Simulation summary

orthorhombic Sr3SnSe4 (Pmn21) | DFT-r2SCAN | magnetic moment per atom 0.00 μ_B/atom
tetragonal Eu2PdTl (P4/mmm) | DFT-r2SCAN (remark: the magnetic order is undecided) | magnetic moment per atom 0.00 μ_B/atom
hexagonal barium ferromolybdate (P63mc) | DFT-r2SCAN | magnetic moment per atom 0.40 μ_B/atom [experiment: Ba2FeMoO6 (Fm-3m): saturation moment per atom = 0.37 μB (polycrystal, 8 K, SQUID magnetometry)]
tetragonal RbNaPbTe2 (I-4m2) | HSEsol | magnetic moment per atom 0.00 μ_B/atom
triclinic Eu2PO3N (P-1) | r2SCAN+rVV10 | magnetic moment per atom 2.00 μ_B/atom
orthorhombic Ba3SbI3 (Pmmm) | r2SCAN+rVV10 | magnetic moment per atom 0.00 μ_B/atom
triclinic As5N2S8Cl5 (P1) | r2SCAN+D4 | magnetic moment per atom 0.00 μ_B/atom
tetragonal Li2In2SnSi (I-42d) | DFT-r2SCAN | magnetic moment per atom 0.00 μ_B/atom
VNiP (P4/nmm) | DFT-PBEsol | magnetic moment per atom 0.00 μ_B/atom
rhombohedral ZrTa6B4C5 (R-3m) | DFT-r2SCAN | magnetic moment per atom 0.00 μ_B/atom
orthorhombic Cs2GdCl5 (Cmcm) | r2SCAN+rVV10 (remark: the magnetic order is undecided) | magnetic moment per atom 0.00 μ_B/atom
monoclinic RbFe2Pd2As2 (C2/m) | DFT-r2SCAN | magnetic moment per atom 0.00 μ_B/atom
cubic K3TaTe4 (I-43m) | r2SCAN+rVV10 | magnetic moment per atom 0.00 μ_B/atom
monoclinic Re3P (C2/m) | DFT-PBE | magnetic moment per atom 0.00 μ_B/atom
tetragonal Nb2Co2GaSb (P-4m2) | DFT-r2SCAN | magnetic moment per atom 0.00 μ_B/atom
monoclinic Ba2InBSe5 (Pm) | DFT-r2SCAN | magnetic moment per atom 0.00 μ_B/atom
tetragonal molybdenum oxide trifluoride (I4mm) | r2SCAN+D4 | magnetic moment per atom 0.00 μ_B/atom
tetragonal CsScMgSb2 (I-4m2) | DFT-r2SCAN | magnetic moment per atom 0.00 μ_B/atom
tetragonal Y5CdAs4 (I4/m) | DFT-r2SCAN | magnetic moment per atom 0.00 μ_B/atom
cubic KNaF2 (Fd-3m) | DFT-PBEsol | magnetic moment per atom 0.00 μ_B/atom
orthorhombic Rb5TlO4 (P21212) | DFT-r2SCAN | magnetic moment per atom 0.00 μ_B/atom
tetragonal Zr4Os3Cl2 (I4/mmm) | DFT-PBE | magnetic moment per atom 0.00 μ_B/atom
Li3BeF5 (P4/nmm) | DFT-r2SCAN | magnetic moment per atom 0.00 μ_B/atom
tetragonal LaZnSb (P4/nmm) | DFT-r2SCAN | magnetic moment per atom 0.00 μ_B/atom
monoclinic BaMn2H2 (C2/m) | DFT-r2SCAN | magnetic moment per atom 0.00 μ_B/atom
hexagonal Ti4Co3Ni9 (P63/mmc) | DFT-r2SCAN | magnetic moment per atom 0.19 μ_B/atom
hexagonal RuRh (P-6m2) | DFT-PBE | magnetic moment per atom 0.00 μ_B/atom
Ni5PtZn2 (P-4m2) | DFT-r2SCAN | magnetic moment per atom 0.39 μ_B/atom
monoclinic RuPS (P21/c) | DFT-PBE | magnetic moment per atom 0.00 μ_B/atom
Na4CuAgAs2 (C2/m) | DFT-r2SCAN | magnetic moment per atom 0.00 μ_B/atom
tetragonal Tl2Cu2ZrTe4 (P42/mcm) | DFT-r2SCAN | magnetic moment per atom 0.00 μ_B/atom
tetragonal Co2NiBe2 (I4/mmm) | DFT-r2SCAN | magnetic moment per atom 0.57 μ_B/atom